First-principles data

| compound | symmetry | case | functional | formation energy [eV per atom] | measured |
|---|---|---|---|---|---|
| Ga2Ba2H9F | R3 | - | DFT (PBE) | -0.57 | - |
| AlNiYSi | Cmcm | - | DFT (r2SCAN) | -0.78 | - |
| AgTaOCl4 | C2 | - | r²SCAN+rVV10 | -1.65 | - |
| ScVGe | P4/nmm | - | DFT (r2SCAN) | -0.69 | - |
| Hg2OHCl | Cm | - | DFT (r2SCAN) | -0.67 | - |
| PtRa7Na | I4mm | - | DFT (r2SCAN) | -0.21 | - |
| SmAsO4 | I4_1/a | - | DFT (r2SCAN) | -2.60 | - |
| NaPbP | R3m | - | DFT (r2SCAN) | -0.30 | - |
| Co2ThGe2 | P4/nmm | - | DFT (r2SCAN) | -0.52 | - |
| OsThPO | P4/nmm | - | DFT (r2SCAN) | -2.14 | - |
| GaRhAs | F-43m | - | DFT (r2SCAN) | -0.40 | - |
| CdPbSe2 | R-3m | - | r²SCAN+rVV10 | -0.66 | - |
| epsilon-ZnO2H2 | - | - | r²SCAN+rVV10 | -1.30 | formation enthalpy = -644 kJ/mol (orthorhombic) |
| RbF3 | Pnnm | - | r²SCAN+rVV10 | -1.59 | - |
| LiSi8 | Amm2 | - | DFT (r2SCAN) | 0.07 | - |
| Ac2CaTe4 | I-42d | - | r²SCAN+rVV10 | -1.91 | - |
| CsCl-type AuLi | - | - | vdW-DF-cx | -0.49 | - |
| marcasite-type FeSe2 | Pnnm | - | r²SCAN+rVV10 | -0.34 | formation enthalpy = -109 kJ/mol (give or take 0.052, at 298 K) |
| Ga2Sr | Imma | - | DFT (r2SCAN) | -0.55 | - |
| TaHg4Cl6 | C2/m | non-spin-polarized | r²SCAN+rVV10 | -1.05 | - |
| W2PbBaO8 | I-4 | - | DFT (r2SCAN) | -2.47 | - |
| K2Be(CO3)2 | C2 | - | DFT (r2SCAN) | -2.00 | - |
| Ti4La4SrO15 | P3c1 | - | DFT (r2SCAN) | -3.60 | - |
| NbI2Cl3 | Pmmn | - | rev-vdW-DF2 | -0.98 | - |